Simulation summary

compound & symmetry & case & functional & calculated band gap [eV] & observed \\
\hline
TiMoTe4 & P-6m2 & - & r²SCAN & 0.0 & - \\
zirconium nitride bromide (ZrNBr) & - & 2D form, keeping the ZrNCl lattice & HSE06@PBE & 2.9 & - \\
MnFeNi6 & P4/mmm & -0.8% biaxial strain in the (001) plane & GGA-PBE & 0.0 & - \\
CdSb-type zinc monoantimonide & - & under an applied pressure of 4 GPa & HSE06@PBE & 0.5 & ZnSb (Pbca) at ambient pressure: band gap = 0.56 eV \\
ordered InTe₀.₅Se₀.₂₅S₀.₂₅ & - & 2D form, ε_xx = +1.5%, other strain components zero, x ∥ shortest lattice vector & GGA-PBEsol & 0.9 & - \\
ordered In₀.₂₅Ga₀.₇₅Te₀.₅Se₀.₅ & P3m1 & -2.4% biaxial strain in (0001), no Poisson relaxation & HSE06@PBE & 1.1 & - \\
AlB₂N₃ & R32 & - & rVV10 & 2.2 & - \\
ordered WS₀.₇₅Se₁.₂₅ & P3m1 & +2% biaxial strain in (0001), no Poisson relaxation & HSE06@PBE & 1.1 & - \\
SnWO5 & Pm & +1.6% biaxial strain in the (001) plane, other dimensions held & HSE & 1.8 & - \\
ordered Rb₀.₅Na₀.₅F & R3̄m & - & HSE06@PBE & 7.7 & - \\
ordered Cd₀.₂₅Zn₀.₇₅S₀.₅Se₀.₅ & R3m & - & r2SCAN+D3(BJ) & 1.9 & - \\
cubic perovskite barium zirconate & - & +1.5% isotropic strain within the (001) plane & HSE06@PBE & 4.8 & unstrained BaZrO3 (perovskite, Pm-3m): band gap = 5.0 eV (powder, optical spectroscopy) \\
VNbN₂ & Pmm2 & - & vdW-DF-cx & 0.0 & - \\
mercury thiogallate (HgGa₂S₄) & C2 & - & PW91 & 1.7 & HgGa2S4 (thiogallate, I-4): band gap = 2.79 eV (300 K, indirect, optical) \\
tetragonal barium titanate & - & +1.5% isotropic strain within the (001) plane & GGA-PBEsol & 1.7 & unstrained BaTiO3 (tetragonal, P4mm): band gap = 3.2 eV (approximate) \\
beta-silicon nitride & - & - & HSE06@PBE & 5.8 & Si3N4 (amorphous): band gap = 5.0 eV (298 K) \\